First-principles data

At the PBEsol level, CoMoNbRu (F4̄3m) (under uniaxial strain of -2.4% in the [111] direction) shows a lattice constant a of 6.064 Å, a density of 10.40 g/cm³, a mean distance to the nearest neighbour of 2.523 Å, a shortest distance from Mo to its first shell of neighbours of 2.492 Å, a longest distance from Mo to its first shell of neighbours of 2.671 Å and a mean transverse strain of 0.829 %. At the HSE06 level, Pb3ZnSSe3 (Amm2) (at 2 GPa) shows a longest distance from Pb to its first shell of neighbours of 3.204 Å and a change in volume of -5.490 %. At the PET-MAD-S 1.6 (machine-learned potential) level, BaSbSr (I4/mmm) shows a lowest optical phonon at the zone centre (negative if imaginary) of 51.41 cm⁻¹. According to PBEsol, Ni₂V₂O₇ (nickel pyrovanadate) (C2/c) (remark: not the ground state) has a volume of 12.8 Å³ per atom. In experiments on Ni2V2O7 (P21/c), the volume is 11.33 Å³/atom (diffraction). At the PBEsol level, Pt₂TaTi (P4/mmm) shows a density of states within about 0.2 eV of the Fermi level of 1.080 states/eV per atom and a mean Fermi velocity of 4.359 10⁵ m/s. According to LC-ωPBE, BaCaO₆Ti₂ (P4/mmm) has a calculated band gap of 8.52 eV. At the MACE-MPA-0 (machine-learned potential) level, Ni₅Rh₃ (I4̄m2) shows an elastic constant C44 of 126.8 GPa, a Poisson's ratio (Hill average) of 0.305, a longitudinal speed of sound in a polycrystal of 5.850 km/s, a transverse speed of sound in a polycrystal of 3.096 km/s and an elastic Debye temperature of 446.0 K. At the r2SCAN level, SSn₂ (P6₃/mmc) shows a volume of 24.4 Å³ per atom. According to PBEsol, CrRh₃ (Pm3̄m) (spin arrangement: tetrahedral) has a density of states within about 0.4 eV of the Fermi level of 1.163 states/eV per atom and a largest spin moment on one atom of 1.433 μB. According to HSE06, HfS₈Se₂Sn₄ (P3m1) has a calculated band gap of 1.35 eV. According to PET-OMat-S (machine-learned potential), BeS₇Zn₆ (R3m) has a bulk modulus of 71 GPa. According to r2SCAN, SiV (P2₁3) has a density of 5.013 g/cm³, a mean distance to the nearest neighbour of 2.378 Å, a lattice constant a of 4.713 Å and a mean distance from the V site to its 13 nearest neighbours of 2.697 Å. At the HSE06 level, Al₂Fe₉Pt (P3̄m1) shows a formation energy of -0.18 eV per atom. According to r²SCAN+D3(BJ), C₂HgN₂ (I4̄2d) has an electron effective mass of 1.24 electron masses. At the PBEsol level, HgK₂Rb₃Sb₂ (R3̄m) shows a formation energy of -0.34 eV per atom. At the PET-MAD-S 1.6 (machine-learned potential) level, Cd₅S₂SeTe₂ (I4mm) shows a formation energy of -0.55 eV per atom. According to r2SCAN, HgCdZnSe3 (Imm2) (remark: without LO-TO splitting) has a highest zone-center phonon of 202 cm⁻¹. According to r2SCAN, C₃Ge₃Si₄ (Cm) has a shortest distance from C to its first shell of neighbours of 1.897 Å and a longest distance from C to its first shell of neighbours of 2.053 Å. According to HSE06, AgCaFTe (P4/nmm) (under uniaxial strain of -0.5% in the [001] direction) has a volume of 21.0 Å³ per atom. At the AM05 level, BIr₆Ti₂ (Fm3̄m) shows a density of states within about 0.2 eV of the Fermi level of 0.361 states/eV per atom. According to rev-vdW-DF2, Y6Cu2ZnAg3 (I4mm) has a calculated band gap of 0.00 eV. At the HSE06 level, Sr2HfNiO6 (P4/mmm) (-2.25% biaxial strain in the (110) plane) shows a calculated band gap of 0.00 eV. At the PBEsol level, Ru2VCr2N5 (R3m) (remark: doubtful) shows a density of 7.768 g/cm³, a mean distance to the nearest neighbour of 1.971 Å, a lattice constant a of 2.953 Å, a lattice constant c of 36.27 Å and a mean distance from the Ru site to its 6 nearest neighbours of 2.162 Å. According to HSE06, Ge₂WZr₂ (P4/mbm) has a density of states within about 0.2 eV of the Fermi level of 0.217 states/eV per atom, an elastic constant C11 of -61.83 GPa, an elastic constant C12 of 513.0 GPa, an elastic constant C13 of 108.1 GPa, an elastic constant C33 of 258.5 GPa and an elastic constant C44 of 134.0 GPa. According to r2SCAN, Ir₃Pd₅ (C2/c) has a shortest distance from Pd to another atom of 2.690 Å. At the HSE06 level, Al₄InN₇Sc₂ (R3m) ((0001) in-plane biaxial strain of +2%) shows a calculated smallest direct gap of 2.717 eV. At the SevenNet-0 (machine-learned potential) level, ClF₆Rb (R3̄m) (remark: doubtful: it relaxed to a cell whose proportions differ from the given one's by over 8%) shows a formation energy of -1.22 eV per atom. According to MACE-MPA-0 (machine-learned potential), Ba₂CoO₂S₂Zn (P3m1) ((0001) in-plane biaxial strain of +3.6%) has an energy relative to the unstrained cell of 16.45 meV/atom and a mean in-plane stress, positive in tension of 3.166 GPa. At the PBEsol level, GdKTe₂ (R3̄m) (under uniaxial strain of +0.5% in the [11̄00] direction) (remark: doubtful: the result may have an error that comes from the set-up or the analysis) shows a hole mass (harmonic mean over directions) of 0.299 m_e. At the r2SCAN level, P₂PdPtTm₂ (P4̄m2) shows a spin polarisation near the Fermi level of -83.89 % and a largest spin moment on one atom of 1.804 μB. At the PBEsol level, Y4Au3Sb (I4/mmm) (on the lattice of Ca4Au3Sb) shows a density of states within about 0.2 eV of the Fermi level of 0.863 states/eV per atom. According to r2SCAN, In3Al2Sb5 (R3m) has an onset of strong absorption (10 per μm) of 1.804 eV, a reflectance at 589 nm of 42.20 %, a refractive index at 589 nm of 4.334, an extinction coefficient at 589 nm of 1.242, a refractive index at 193 nm of 0.802 and an extinction coefficient at 193 nm of 2.175.